DFT results

Crystal	Space group	Case	Functional	Remark	Result	measured
monoclinic C$_4$H$_{10}$F$_4$GeS$_2$	P2$_1$/c	-	LDA	doubtful	conduction-band effective mass 4.63 m₀	-
rhombohedral AlSCl	R3m	+1.6% uniaxial deformation along [11$\bar{2}$0]	PET-OMAD-S+D3(BJ) (machine-learned potential)	-	strain energy 1.329 meV/atom; longitudinal stress in uniaxial tension (+) or compression (−) 1.208 GPa	-
tetragonal ordered Si$_{0.125}$Ge$_{0.875}$	P$\bar{4}$m2	external pressure of 4.5 GPa	GFN1-xTB (tight binding)	doubtful: the gap is so narrow that the bands may be crossed or inverted	calculated minimum direct band gap 0.123 eV	-
Ti3Co3Al2	R32	-	HSE06	-	density of states within about 0.2 eV of the Fermi energy 0.498 states/eV per atom	-
monoclinic Hg$_3$Cu$_7$	C2/m	-	vdW-DF3-opt2	doubtful: it includes the strain energy of another functional's geometry	formation enthalpy 0.15 eV atom⁻¹	-
delta-NbNi$_3$	-	-	SevenNet-l3i5 (machine-learned potential)	-	formation enthalpy -0.31 eV atom⁻¹	formation enthalpy -130 kJ/mol (give or take 0.049, by calorimetry)
tetragonal Y$_2$In$_2$Ge$_2$N	I4/mmm	-	PET-OMAD-S (machine-learned potential)	without LO-TO splitting	highest-frequency Γ mode without LO–TO splitting 473 cm-1	-
SeBr3	Cm	at 3 GPa	GLLB-SC	-	calculated bandgap energy 2.68 eV	-
cubic TiTaWCo	F$\bar{4}$3m	-	rSCAN	-	formation enthalpy -0.09 eV atom⁻¹	-
AlB2-type BaGa2	P6/mmm	-	r2SCAN+SOC	-	calculated bandgap energy 0.00 eV	-
monoclinic Al$_2$Si$_2$S$_5$O	Cm	-	r²SCAN	-	cell volume per atom 17.6 Å3/atom	-
orthorhombic Lu$_2$ZnNi$_2$	Immm	-	r²SCAN	-	Debye temperature Θ$_D$ from the average sound velocity 264.3 K	-
tetragonal CaYPd$_4$Si$_2$P$_2$	P4mm	+3% uniaxial deformation along [110]	PBEsol	doubtful	k (589 nm) 2.636	-
face-centered cubic argon	-	-	MGGAC	-	conduction-band effective mass 0.58 m₀	electron mass 0.5 m_e (solid, from Wannier series of Xe impurity, impurity exciton spectra)
triclinic Zr$_{10}$CrW	P$\bar{1}$	(001)-plane biaxial strain: +1.6%	HISS	-	density of states within about 0.4 eV of the Fermi energy 0.924 states/eV per atom	-
Ta6Nb6PdPt3	R3	-	r²SCAN	-	cell volume per atom 17.3 Å3/atom	-
AgCd2GaSe4	Cm	+1% biaxial strain in the (010) plane	r2SCANh	-	calculated minimum direct band gap 0.590 eV	unstrained AgCd2GaSe4 (Pmn21): band gap 1.7 eV (293 K, optical absorption edge)
CuAgMgSiSe2Te2	C2	-	r²SCAN	-	formation enthalpy -0.46 eV atom⁻¹	-
monoclinic PtTaSe$_4$	C2/m	-	r2SCAN+rVV10	-	formation enthalpy -0.57 eV atom⁻¹	-
PbSn2HgSe4	Imma	Imma order with 62% unlike pairs	HSE06	doubtful: it includes the strain energy of another functional's geometry	total-energy difference E − E(ordered P2/m) -0.168 meV/atom	-
tetragonal Rh$_8$Ag	I4/mmm	-	r²SCAN	-	formation enthalpy 0.27 eV atom⁻¹	-
orthorhombic Mn$_5$Ru	Amm2	-	WC	-	density of states within about 0.2 eV of the Fermi energy 1.238 states/eV per atom	-
rhombohedral Sc$_3$Ti$_2$N$_4$	R$\bar{3}$m	-	PBEsol	without LO-TO splitting	highest-frequency Γ mode without LO–TO splitting 618 cm-1	-
Mn2Rh3Ge	P63/mmc	on the lattice of Mn2Co3Ge	HSE06	-	calculated bandgap energy 0.00 eV	-